{"compound": "RuBr₃", "space_group": "P6₃/mcm", "system": "(0001) biaxial strain, ε = +2.4%", "method": "r²SCAN+D3(BJ)", "V/N [Å³ per atom]": 27.4, "observed": "unstrained RuBr3 (P63/mcm): volume = 26.69 Å³/atom (293 K, diffraction)"}
{"compound": "In₄Ga₃As₃Sb₄", "space_group": "Cm", "method": "WC", "calculated band gap [eV]": 0.00}
{"compound": "TaRu2Al", "space_group": "P4/mmm", "system": "+1.5% uniaxial strain along [100]", "method": "GGA-PBE", "cell length c [angstrom]": 6.072, "mass density [g/cm³]": 11.42, "nearest-neighbor distance averaged over all atoms [angstrom]": 2.678, "minimum first-shell distance around Ru [angstrom]": 2.670, "longest Ru bond length in the first coordination shell [angstrom]": 3.164, "mean transverse strain ε_trans [%]": -0.378}
{"compound": "In3V3N8", "space_group": "P-6", "system": "-2.4% biaxial strain in the (0001) plane, other dimensions held", "method": "PET-OMat-S+D3(BJ) (machine-learned potential)", "strain energy [meV/atom]": 12.46, "half-trace of the in-plane stress tensor (compression negative) [GPa]": -5.773}
{"compound": "Co₅Ag₆Cu", "space_group": "P3m1", "system": "(101̄0) biaxial strain, ε = -2.4%", "method": "MACE-MPA-0 (machine-learned potential)", "V/N [Å³ per atom]": 14.4}
{"compound": "face-centered cubic Pd", "method": "LDA", "incompressibility [GPa]": 227, "observed": "bulk modulus = 180.8 GPa (fcc)"}
{"compound": "AgSbSe₂", "space_group": "P3m1", "system": "pressure: 2 GPa", "method": "AM05", "V/N [Å³ per atom]": 28.0}
{"compound": "NaGaS2", "space_group": "P-6m2", "system": "on the lattice of InGaS2", "method": "LDA", "near-Fermi-level density of states (DOS, window half-width ≈ 0.2 eV) [states/eV per atom]": 0.597}
{"compound": "TaNbS₅", "space_group": "I4mm", "method": "LDA", "near-Fermi-level density of states (DOS, window half-width ≈ 0.2 eV) [states/eV per atom]": 0.444}
{"compound": "ordered AlP₀.₂As₀.₈", "space_group": "R3m", "method": "GFN1-xTB (tight binding)", "remark": "without LO-TO splitting", "highest-frequency Γ mode without LO–TO splitting [cm⁻¹]": 418}
{"compound": "HgCuO", "space_group": "Cmme", "method": "GGA-PBEsol", "lowest zone-centre optic mode frequency (negative when imaginary) [cm⁻¹]": -209.8}
{"compound": "CoGe", "space_group": "R-3m", "method": "GGA-PBE", "net spin moment [μB per atom]": 0.14}